Simulation summary

Crystal  Space group  Case  measured  Method  Volume [Å³/atom]
tetragonal ordered Mg0.75Zn0.25O  P4/mmm  -  -  r²SCAN  9
rock-salt YBi  Fm-3m  -  -  r2SCAN+SOC  31
hexagonal ScZn3C2  P6/mmm  -  -  GGA-PBE  13
fluorite-type cobalt disilicide  -  -0.8% biaxial strain in the (110) plane  unstrained CoSi2 (Fm-3m): volume = 12.87 Å³/atom (diffraction)  DFT-LDA  12
rhombohedral ordered Sn0.5Ge0.5  R3m  +0.8% biaxial strain in the (0001) plane  -  PBE+D3  31
rhombohedral vanadium(III) oxyfluoride  R-3m  -  -  DFT-LDA  9
hexagonal LaFe5  P6/mmm  -  -  PET-OMat-S (machine-learned potential)  15
tetragonal Ta2WRu  P4/mmm  +3% uniaxial strain along [110]  -  GGA-PBE  17
rhombohedral BiAlSe3  R-3c  -  -  PET-MAD-S 1.6 (machine-learned potential)  24
hexagonal HfZrWC  P-6m2  -2% uniaxial strain along [0001]  -  RPBE  17
orthorhombic Fe3CuSbP  Pmc2_1  -  -  GGA-PBE  13
Cs3ZnBr5  I4/mcm  -  -  PET-OMAD-S (machine-learned potential)  38